Simulation summary

Mn2Fe3Pt5 in P4/mmm by AM05 (remark: not the ground state) → DOS near EF (about ±0.2 eV) 0.779 states/eV per atom, spin polarization near the Fermi level -25.70 %, largest on-site spin moment 3.538 μB
wolframite-type GaTaO4 in P2/c, +2% biaxial strain in the (010) plane, other dimensions held by PBEsol → theoretical bandgap 3.28 eV [measured: unstrained GaTaO4 (P2/c): band gap 4.61 eV (powder, diffuse reflectance)]
Pd4Si in P4/nmm by MACE-MPA-0 (machine-learned potential) → volume 15.5 Å3/atom
2H-tungsten disulfide, [1-100]–[0001] shear strain: +1.2% by rMGGAC → theoretical direct gap Eg,dir 2.073 eV [measured: unstrained WS2 (P63/mmc): smallest direct gap 1.97 eV (spectroscopic ellipsometry)]
Sc2TiAs3 in I4/mmm by PET-OMat-S (machine-learned potential) (remark: without LO-TO splitting) → top zone-centre optical mode 263 1/cm
Cu6MgGe in P4/mmm by PBEsol → volume 12.5 Å3/atom
Co3Ni in R-3m, +3% equibiaxial strain in (0001), other strain components zero by AM05 → net spin moment 1.40 μB/atom
Ca2IrInO6 in C2/m, constrained to the Sr2IrInO6 lattice by PBEsol → average nearest-neighbor distance 2.091 Å, average Ca-site bond length (5 nearest neighbors) 2.409 Å
Ca2Cu3PdGe2P2 in C2 by SevenNet-0 (machine-learned potential) → volume 17.1 Å3/atom
La2Hf2O5Se2 in I4/mmm, (001) in-plane biaxial strain of +0.75% by HSE06 → theoretical direct gap Eg,dir 2.897 eV
η-AuSn4 in Ccce, uniaxial ε_[010] = +3%, ε⊥ = 0 by r2SCAN → DOS near EF (about ±0.2 eV) 0.427 states/eV per atom, applied uniaxial stress (σ > 0 for tension) 2.317 GPa
ordered Cd0.25Hg0.75Te in Pmn21, (001) in-plane biaxial strain of -1.5% by PET-OMAD-S (machine-learned potential) → strain-induced change in total energy 3.395 meV/atom, average in-plane stress (σxx + σyy)/2 (tensile > 0) -1.110 GPa
AgPSe in Pnma, (001) in-plane biaxial strain of -1.6% by r2SCAN → volume 22.4 Å3/atom
ScPtCuZn in F-43m by PBEsol → DOS near EF (about ±0.2 eV) 0.502 states/eV per atom, Fermi-surface average of vF 6.322 10⁵ m/s
Co2Ni3Si10 in Immm, (001) in-plane biaxial strain of -1.2% by r2SCAN → volume 12.5 Å3/atom
Mn2TiS4 in Cm, (001) in-plane biaxial strain of +1.6% by r2SCAN → cell parameter a 13.38 Å, lattice parameter b 3.595 Å, unit-cell edge length c 6.242 Å, crystallographic density Dx 3.576 g/cm³, average nearest-neighbor distance 2.452 Å, minimum distance from S to its nearest neighbors 2.413 Å
HfZr3Se6Te2 in P3m1 by r2SCAN+D3(BJ) → formation enthalpy -1.43 eV per atom
Si2HCl5 in P21/c, at 1 gigapascals by r2SCAN+D3(BJ) → lowest ω_opt(Γ) (< 0 if imaginary) 19.80 1/cm
AlB5N3P3 in Amm2 by HSE06 (remark: doubtful) → DOS near EF (about ±0.4 eV) 0.150 states/eV per atom
UPt in Cmcm, +3.6% equibiaxial strain in (001), other strain components zero by TM (remark: doubtful: a label or description may not fit the structure that was computed) → net spin moment 0.84 μB/atom [measured: unstrained UPt (CrB type, Cmcm): saturation moment per atom 0.113 μB]
LiMgCu12Al2 in Imm2 by r2SCAN → longest Li–neighbour distance in the first coordination sphere 2.584 Å
bromine (Br) in I4/mmm by LDA → volume 26.4 Å3/atom [measured: Br (Cmce): volume 33.99 Å³/atom (250 K, diffraction)]
CeLaCd3Pb3 in P-4m2, +2.4% biaxial strain in the (100) plane by r2SCAN (remark: doubtful) → DOS near EF (about ±0.2 eV) 1.102 states/eV per atom
CoNiSi2 in P21 by PET-OMat-S (machine-learned potential) → volume 11.1 Å3/atom
niobium tetratelluride (NbTe4) in P4/mcc, under uniaxial strain of +0.75% in the [001] direction by HSEsol → theoretical bandgap 0.00 eV [measured: unstrained NbTe4 (P4/mcc): band gap 0 eV (metallic, no gap)]
TiVGe2 in Pmm2, -3% biaxial strain in the (100) plane by PET-OMAD-S (machine-learned potential) → strain-induced change in total energy 7.327 meV/atom, average in-plane stress (σxx + σyy)/2 (tensile > 0) 0.447 GPa
SrHOBr in P63mc, on the lattice of SrHOCl by r2SCAN+D3(BJ) → reciprocal of the direction-averaged inverse hole effective mass 1.431 m_e
Mg2NiCd in Fm-3m by MACE-MPA-0 (machine-learned potential) → lowest ω_opt(Γ) (< 0 if imaginary) 75.72 1/cm
Mg2CdHgTe4 in I-4 by HSE06 → theoretical direct gap Eg,dir 1.925 eV, reciprocal of the direction-averaged inverse hole effective mass 0.303 m_e
Ca4ZnS5 in R-3m by r2SCAN → crystallographic density Dx 2.958 g/cm³, average nearest-neighbor distance 2.771 Å, cell parameter a 3.948 Å, unit-cell edge length c 48.17 Å, average S-site bond length (6 nearest neighbors) 2.790 Å
NbAu2 in P6/mmm, -4.5% equibiaxial strain in (11-20), other strain components zero by rev-vdW-DF2 (remark: doubtful) → Fermi-surface average of vF 6.020 10⁵ m/s
Sr2CuO2Cl2 in I4/mmm, +1% uniaxial strain along [110] by PET-OMat-S (machine-learned potential) → volume 18.3 Å3/atom [measured: unstrained Sr2CuO2Cl2 (I4/mmm): volume 17.63 Å³/atom (diffraction)]